Computed values

CsCl-type LiPd (space group #221) was studied in PET-MAD-S 1.6 (machine-learned potential), where its cell volume per atom equals 13 Å3/atom. As measured, it has a volume of 13.31 Å³/atom (diffraction). tetragonal IrIn₆ (space group #123) (under biaxial strain of -2% in the (001) plane) was studied in r2SCAN, where its cell volume per atom equals 24 Å3/atom. tetragonal Cs₂CaCl₄ (space group #139) was studied in HSE06, where its cell volume per atom equals 36 Å3/atom. TaW2Mo (space group Immm) was studied in PET-OMAD-S (machine-learned potential), where its cell volume per atom equals 16 Å3/atom. hexagonal Zr₄AuAlN₂ (space group #187) was studied in r2SCAN+SOC, where its cell volume per atom equals 16 Å3/atom. Within SG4, orthorhombic CaGeSi (space group #74) is found to have a cell volume per atom of 19 Å3/atom. trigonal Sn₅PbTe₆ (space group #162) was studied in PET-OMat-S (machine-learned potential), where its cell volume per atom equals 34 Å3/atom. Within HSE06+D3, orthorhombic YSeCl (space group #59) is found to have a cell volume per atom of 29 Å3/atom. B2 VRu (space group #221) (under biaxial strain of +1.5% in the (110) plane) was studied in rev-vdW-DF2, where its cell volume per atom equals 14 Å3/atom. As measured, unstrained VRu (Pm-3m) has a volume of 13.37 Å³/atom (diffraction). Within LDA, monoclinic Sb₂Se₂Te (space group #8) is found to have a cell volume per atom of 27 Å3/atom. Measurements on Sb2Se2Te (R3m) find a volume of 28.79 Å³/atom (diffraction). Within PBEsol, tetragonal Cs₂SrF₄ (space group #139) is found to have a cell volume per atom of 23 Å3/atom. Within PET-OMat-S (machine-learned potential), tetragonal HgCdZn₆Se₈ (space group #111) is found to have a cell volume per atom of 25 Å3/atom. Within HISS+SOC, antiperovskite Sr₃PbO (under biaxial strain of +2% in the (110) plane) is found to have a cell volume per atom of 28 Å3/atom. Experiment gives unstrained Sr3PbO (Pm-3m) a volume of 27.32 Å³/atom (diffraction). Within CHGNet 0.3.0 (machine-learned potential), cubic MgTaRh₂ (space group #225) is found to have a cell volume per atom of 16 Å3/atom. Sn3PbSi2 (space group Imm2) (+1.2% biaxial strain in the (100) plane) was studied in HSE06, where its cell volume per atom equals 31 Å3/atom. monoclinic SnTi₃S₈ (space group #12) was studied in GFN1-xTB (tight binding) (remark: doubtful: it relaxed to a cell whose proportions differ from the given one's by over 8%), where its cell volume per atom equals 17 Å3/atom. monoclinic V₃Co₂Ir (space group #12) was studied in PET-OMat-S (machine-learned potential), where its cell volume per atom equals 13 Å3/atom. Within PET-OMAD-S (machine-learned potential), rhombohedral TaWMoC₃ (space group #146) is found to have a cell volume per atom of 11 Å3/atom. Within r2SCAN+D3(BJ), orthorhombic Cl₃F (space group #36) (2 GPa) is found to have a cell volume per atom of 21 Å3/atom. tetragonal YNbSi (space group #129) was studied in HISS, where its cell volume per atom equals 21 Å3/atom. Within AM05, RuRhGaGe (space group F-43m) is found to have a cell volume per atom of 13 Å3/atom. tetragonal Nb₃W₂Al (space group #123) was studied in HISS, where its cell volume per atom equals 17 Å3/atom. hexagonal RhNiP (space group #189) was studied in r2SCAN, where its cell volume per atom equals 12 Å3/atom. orthorhombic GeS₂ (space group #58) was studied in PBEsol, where its cell volume per atom equals 21 Å3/atom. Experimentally, GeS2 (I-42d) has a volume of 22.88 Å³/atom (diffraction). Within HSE06, hexagonal SiO₂ (space group #182) is found to have a cell volume per atom of 16 Å3/atom. Experimentally, SiO2 (P3121) has a volume of 12.58 Å³/atom (diffraction). rock-salt SnTe (space group #225) was studied in MS1, where its cell volume per atom equals 32 Å3/atom. When SnTe (Fm-3m) is measured, the volume is 31.45 Å³/atom (diffraction). Sr2IrRhN2 (space group Pmmm) was studied in r2SCAN+rVV10, where its cell volume per atom equals 18 Å3/atom. W2TaAl3 (space group Cmmm) was studied in HSE06, where its cell volume per atom equals 16 Å3/atom. ScGaN2 (space group P3m1) (-1.5% uniaxial strain along [1-100]) was studied in HSE06, where its cell volume per atom equals 13 Å3/atom. Within BEEF-vdW, monoclinic MgVAsO₂F₈ (space group #8) is found to have a cell volume per atom of 15 Å3/atom. ω-Nb (space group #191) was studied in HSE03, where its cell volume per atom equals 18 Å3/atom. As measured, Nb (Im-3m) has a volume of 17.98 Å³/atom (diffraction). Within PBEsol, SrAg2S2 (space group I41/amd) (-2% uniaxial strain along [110]) is found to have a cell volume per atom of 23 Å3/atom.